Simulation summary

At the DFT (r2SCAN) level, Fr2NbSeBr5 (I4mm) shows a calculated minimum direct energy gap of 1.680 eV.
At the DD-PBE0 level, CsMgAuS2 (No. 67) shows a calculated minimum direct energy gap of 3.592 eV.
According to r2SCAN-L, Au2BrI (P-421m) (+1% uniaxial strain along [110]) has a calculated minimum direct energy gap of 1.800 eV.
At the HISS level, CuVO3 (Cmcm) (remark: doubtful) shows a calculated minimum direct energy gap of 2.027 eV.
According to DFT (r2SCAN), HgZn4Te5 (No. 160) (0.5 GPa) has a calculated minimum direct energy gap of 0.906 eV.
At the evGW0@r2SCAN level, LiLaTe2 (No. 164) shows a calculated minimum direct energy gap of 2.514 eV.
At the hybrid DFT (HSE06) level, Hg2Mg4SeTe5 (No. 156) (+1.6% [11-20] uniaxial strain, lateral dimensions fixed) shows a calculated minimum direct energy gap of 0.659 eV.
According to SOGGA, CuAu-ordered copper indium sulfide (remark: doubtful: the gap is so narrow that the bands may be crossed or inverted) has a calculated minimum direct energy gap of 0.029 eV. As measured, CuInS2 (I-42d) has a band gap of 1.5 eV (optical absorption and thermoreflectance).